In the lab, unstrained BaTiO3 (P4mm) shows a density of 6.017 g/cm³ (theoretical (fully dense) density). BaTiO3 [C2221] (+2.4% biaxial strain in the (001) plane) was studied in GGA-PBEsol, where its lattice constant a equals 5.846 Å, its lattice parameter b equals 10.09 Å, its c-axis lattice parameter equals 13.76 Å, its density ρ equals 5.726 g/cm3, its average nearest-neighbor distance equals 2.074 Å and its minimum first-shell distance around Ba equals 2.762 Å.

KLaSiS₄ [P2₁/m, no. 11] was studied in GGA-PBEsol (remark: doubtful), where its harmonic mean of the directional hole effective masses equals 0.622 m₀.

Within GGA-PBE, FePtSi₄ [R-3m, no. 166] is found to have a density ρ of 6.938 g/cm3, an average nearest-neighbor distance of 2.327 Å, a lattice constant a of 3.810 Å, a c-axis lattice parameter of 20.75 Å and an average nearest-neighbor distance at the 8-coordinate Pt site of 2.545 Å.

WMo₂S₄Se₂ [Cm, no. 8] (-0.75% uniaxial strain along [010]) was studied in GFN1-xTB (tight binding), where its electron band mass equals 1.00 m₀.

Within PET-OMat-S (machine-learned potential), Na₃VSb₂Cl₂ [Fmm2, no. 42] is found to have a lowest optical-branch frequency at the BZ center (negative for an imaginary mode) of -63.98 cm-1.

Within r²SCAN, K₂SnGeCl₆ [Pm, no. 6] is found to have a volume of 30.1 Å³/atom.

CsRbSiBrI₅ [Imm2, no. 44] (+0.8% biaxial strain in the (001) plane) was studied in SevenNet-0 (machine-learned potential), where its volume equals 42.5 Å³/atom.

A sheet of GaSe was studied in HSE06@PBE, where its conduction band minimum below the vacuum level equals 3.45 eV.

InAuSb₂ [P3m1, no. 156] (on the lattice of InGaSb2) was studied in PET-OMat-S (machine-learned potential), where its lowest optical-branch frequency at the BZ center (negative for an imaginary mode) equals 18.66 cm-1.

NbRu₃Al₂ [Cmmm, no. 65] was studied in GGA-PBEsol, where its calculated band gap equals 0.00 eV.

A sheet of C (+1% uniaxial strain in its plane, at right angles to a shortest lattice vector) was studied in non-SCC DFTB+LJ (tight binding) (remark: doubtful: the k-mesh, or the interpolation on it, may be too coarse), where its strain-induced change in total energy equals 2.683 meV/atom and its uniaxial stress (tension positive) equals 3.580 N/m.

Within SevenNet-0 (machine-learned potential), InGaAlAs3 [P3m1] (-0.75% uniaxial strain along [11-20]) is found to have a lowest optical-branch frequency at the BZ center (negative for an imaginary mode) of 42.26 cm-1.

Within LDA, Ge₂InSbTe₅ [P3m1, no. 156] (+1% uniaxial strain along [11-20]) is found to have a calculated band gap of 0.00 eV.

Cd₂AsI [P3m1, no. 156] was studied in PBEsol+D3(BJ), where its compression modulus equals 31 GPa.

Experiment gives SiO2 (P42/mnm) at ambient pressure an optical gap of 8.75 eV (single crystal, 290 K, optical absorption threshold). Within r²SCAN, beta-tridymite silica [P6₃/mmc, no. 194] (at 2 GPa) is found to have a calculated min. direct gap of 6.074 eV.

Experiment gives GaAlO3 (alloy, R-3c) a band gap of 6.45 eV (film, XPS energy-loss onset). Within HSE06@PBE, GaAlO₃ [R-3, no. 148] (R-3 order with 62% unlike pairs) is found to have a calculated band gap of 5.33 eV.

Co₁₀NiCu [P3m1, no. 156] (+0.8% biaxial strain in the (0001) plane) was studied in MACE-MPA-0 (machine-learned potential), where its strain-induced change in total energy equals 1.745 meV/atom and its mean in-plane normal stress in the tension-positive convention equals 3.106 GPa.

Pt₃PdGe₄ [Pm, no. 6] (+2% uniaxial strain along [010], other dimensions held) was studied in RPBE, where its average DOS within approximately ±0.2 eV of the Fermi level equals 0.270 states/eV per atom.

AlBN₂ [P3m1, no. 156] was studied in GGA-PBEsol, where its low-frequency dielectric constant equals 10.3.

Within r²SCAN, HfZrSi3 [Cc] (-1.2% biaxial strain in the (001) plane) is found to have an average DOS within approximately ±0.2 eV of the Fermi level of 0.443 states/eV per atom, a strain-induced change in total energy of 2.380 meV/atom and a mean in-plane normal stress in the tension-positive convention of -2.038 GPa.

Within rVV10, GeCr₂SiTe₆ [R3, no. 146] is found to have an elastic stiffness coefficient c33 of 32.27 GPa, an elastic stiffness coefficient c44 of 9.07 GPa, a maximum site-projected spin moment of 2.998 μB and a VRH Poisson's ratio of 0.269.

Within GGA-PBEsol, KH₂PO₃Te [Cm, no. 8] (+2.4% uniaxial strain along [010]) (remark: doubtful) is found to have a harmonic mean of the directional hole effective masses of 1.488 m₀.

Measurements on Sb2Se3 (Pnma) find a volume of 26.92 Å³/atom (diffraction). Within PBE+D3, Sb₂Se₃ (antimony selenide) [C2/m, no. 12] is found to have a volume of 27.9 Å³/atom.

Co2Al13Cd [Amm2] was studied in rSCAN, where its average DOS within approximately ±0.4 eV of the Fermi level equals 0.386 states/eV per atom.

Ti₂N (dititanium nitride) [P-3m1, no. 164] was studied in GGA-PBE, where its average DOS within approximately ±0.2 eV of the Fermi level equals 1.068 states/eV per atom and its mean carrier speed at the Fermi energy equals 2.094 10⁵ m/s.

NiAs-type PtBi [P63/mmc] (at 1.5 GPa) was studied in GGA-PBEsol, where its average DOS within approximately ±0.2 eV of the Fermi level equals 0.457 states/eV per atom and its mean carrier speed at the Fermi energy equals 9.031 10⁵ m/s.

A sheet of NbSe2 (+2.4% uniaxial strain in its plane, at right angles to a shortest lattice vector, other dimensions held) was studied in GGA-PBEsol, where its E_vac − EF equals 5.62 eV.

NbMo₅N₆ [P-3m1, no. 164] was studied in GGA-PBE, where its density ρ equals 8.932 g/cm3, its average nearest-neighbor distance equals 2.182 Å, its lattice constant a equals 2.869 Å, its c-axis lattice parameter equals 17.13 Å and its average nearest-neighbor distance at the 6-coordinate Nb site equals 2.220 Å.

Within PET-OMat-S (machine-learned potential), In3CuSn [Cm] is found to have a formation enthalpy of 0.07 eV atom⁻¹.

CuAu-I-type Ga₂AsSb was studied in MACE-MPA-0 (machine-learned potential), where its volume equals 26.7 Å³/atom.

GaB₃N₂P₂ [Pmm2, no. 25] was studied in PET-OMAD-S+D3(BJ) (machine-learned potential), where its volume equals 12.7 Å³/atom.

Within PET-MAD-S 1.6+D3(BJ) (machine-learned potential), AlBNSb [P-6m2, no. 187] is found to have a lowest optical-branch frequency at the BZ center (negative for an imaginary mode) of -181.9 cm-1.